Simulation summary

Crystal & Symmetry & Functional & Remark & E_form [eV per atom] & expt. \\
\hline
S6 Te1 Zn7 & Imm2 & hybrid DFT (HSE06) & - & -0.90 & - \\
Sr2PbO4 (strontium orthoplumbate) & Cmce & DFT (LDA) & doubtful: it includes the strain energy of another functional's geometry & -2.34 & Sr2PbO4 (Pbam): formation enthalpy -1565 kJ/mol (powder, 298.15 K, isoperibol solution calorimetry in 6M HCl) \\
Ag1 Al1 Zr1 & P-6m2 & DFT (r2SCAN) & - & -0.33 & - \\
Zr3CuZn2 & P4mm & MACE-MPA-0 (machine-learned potential) & - & -0.18 & - \\